r2SCAN+U+rVV10 predicts that Fe2OCl4 [C2/m] has a theoretical minimum direct band gap of 2.40 eV. HSEsol predicts that Ag2SnTe2 [P-3m1] has a theoretical minimum direct band gap of 0.93 eV, a calculated density of 7.34 g/cm3 and an E_hull (compound itself excluded from the hull) of 10 meV per atom. DFT-HSE06 gives rhombohedral Sb7AsO12 [R3m] a theoretical minimum direct band gap of 4.46 eV and a theoretical E_g^SOC of 4.25 eV. DFT-HSE06 predicts that hexagonal ThCa2SrS4 [P6_3/mmc] has a theoretical minimum direct band gap of 0.43 eV. DFT-HSE06 predicts that orthorhombic barium dichloride has a theoretical minimum direct band gap of 6.30 eV. DFT-HSE06 predicts that rhombohedral BiCa3S3I3 [R-3m] has a theoretical minimum direct band gap of 1.46 eV. r2SCAN+rVV10 gives rhombohedral GaSbO3 [R-3] a theoretical minimum direct band gap of 3.61 eV. HSE06+D3 gives NaBi3O4Cl2 [Amm2] a theoretical minimum direct band gap of 3.79 eV, a calculated density of 7.43 g/cm3 and an E_hull (compound itself excluded from the hull) of -20 meV per atom. Experimentally, NaBi3O4Cl2 (alloy, I4/mmm) has a band gap of 3.04 eV (UV-vis diffuse reflectance).